forsterite (Mg2SiO4): calculated and measured properties

Formation energy. Calculations give -2.852 eV/atom with SevenNet-0 (machine-learned potential), -2.944 eV/atom with PBE0, -3.079 eV/atom with r2SCAN, -3.125 eV/atom with r2SCAN+D3, -2.933 eV/atom with HSE06, -2.835 eV/atom with revPBE+D3, -2.895 eV/atom with PBE+D3, -2.903 eV/atom with MS2, -3.163 eV/atom with LDA, -3.1 eV/atom with B3LYP, -2.952 eV/atom with BLYP, -2.93 eV/atom with PBEsol, -3.164 eV/atom with r2SCAN+U and -2.806 eV/atom with PBE. Experiment gives -520.53 kcal/mol, or -3.2246 eV/atom (formation enthalpy, 298 K), -2170.4 kJ/mol, or -3.2135 eV/atom (formation enthalpy, forsterite, 298.15 K), -2175.7 kJ/mol, or -3.2214 eV/atom (formation enthalpy, olivine, 298.15 K) and -2174 kJ/mol, or -3.2189 eV/atom (formation enthalpy, 298 K).

Poisson's ratio. Calculations give 0.243 with PBE, 0.239 with HSE06+D3, 0.245 with BLYP, 0.241 with HSE06, 0.244 with PBEsol, 0.239 with AM05, 0.24 with vdW-DF2, 0.232 with BEEF-vdW, 0.238 with rev-vdW-DF2, 0.243 with B3LYP, 0.241 with PBE0, 0.238 with r2SCAN, 0.241 with revPBE and 0.246 with LDA. Experiment gives 0.242 (forsterite), 0.238 (300 K, isotropic average from elastic moduli) and 0.247 (forsterite, polycrystal, 298 K, nonporous synthetic aggregate).

Young's modulus. Calculations give 192 GPa with PBEsol, 202 GPa with HSE06, 193 GPa with B3LYP, 206 GPa with MS2, 182 GPa with PBE, 168 GPa with RPBE, 185 GPa with BEEF-vdW, 208 GPa with LDA, 208 GPa with r2SCAN, 189 GPa with rVV10, 181 GPa with vdW-DF2, 202 GPa with PBE0, 195 GPa with optB86b-vdW and 171 GPa with revPBE. Measurements give 201.39 GPa (forsterite), 201 GPa (orthorhombic, polycrystal, 293 K, isotropic average from single-crystal data) and 198 GPa (296 K, from the bulk modulus and Poisson's ratio measured by Chung).